First-principles data

According to HSE06@PBE, a 2D sheet of WTe2 has a computed band gap of 1.47 eV. According to PBE0, GaAl3P2As2 [R3m] has a computed band gap of 2.61 eV. At the PBE level, PtFe2 [C2/m] shows a computed band gap of 0.00 eV. At the LDA level, Ta2O5 [Cmmm] shows a computed band gap of 2.07 eV. Experiment gives Ta2O5 (Amm2) a band gap of 4.0 eV (powder, diffuse reflectance). According to PBEsol, NbWSi4 [P21/m] (+2.4% biaxial strain in the (001) plane, other dimensions held) has a computed band gap of 0.00 eV. According to vdW-DF2, CdI2-type MgI2 [P-3m1] (biaxially strained by +2.4% in the (0001) plane, cell otherwise fixed) has a computed band gap of 2.96 eV. At the PBE level, LiHS [Ama2] shows a computed band gap of 3.45 eV. According to PBE, Pt2Ni6GeSi7 [Pm] (ε_biax = -2% in the (001) plane) has a computed band gap of 0.00 eV.